Simulation summary

In the lab, WS2 (single layer, P63/mmc) shows a hole mass of 0.4 m_e (monolayer, film, 110 K, ARPES). At the rev-vdW-DF2 level, tungsten disulfide [#187] (-0.75% (0001) biaxial strain) shows a hole conductivity effective mass (directional harmonic mean) of 0.800 mₑ, a strain energy per atom of 2.013 meV per atom and an avg. in-plane stress (+ = tension) of -2.193 GPa.

At the GGA-PBEsol level, Sn3NO4F3 [R3] shows a hole conductivity effective mass (directional harmonic mean) of 3.635 mₑ.

According to GGA-PBEsol, BaBiSe2F [#129] (remark: doubtful) has a hole conductivity effective mass (directional harmonic mean) of 1.421 mₑ.

According to TASK, platinum pernitride [#205] (-0.8% (001) biaxial strain) (remark: doubtful) has a hole conductivity effective mass (directional harmonic mean) of 0.249 mₑ.

According to HLE17, Ga2Al3AsSb4 [#8] (-2% uniaxial deformation along [010]) has a hole conductivity effective mass (directional harmonic mean) of 0.136 mₑ.

At the DFT-LDA level, CaSn2S3 [#164] (remark: doubtful: the gap is so narrow that the bands may be inverted) shows a hole conductivity effective mass (directional harmonic mean) of 0.157 mₑ.

At the TASK level, Sn3Pb5O8 [#107] shows a hole conductivity effective mass (directional harmonic mean) of 1.358 mₑ.

According to MGGAC, carbon dioxide [#136] (at 1.5 GPa) (remark: doubtful) has a hole conductivity effective mass (directional harmonic mean) of 2.742 mₑ.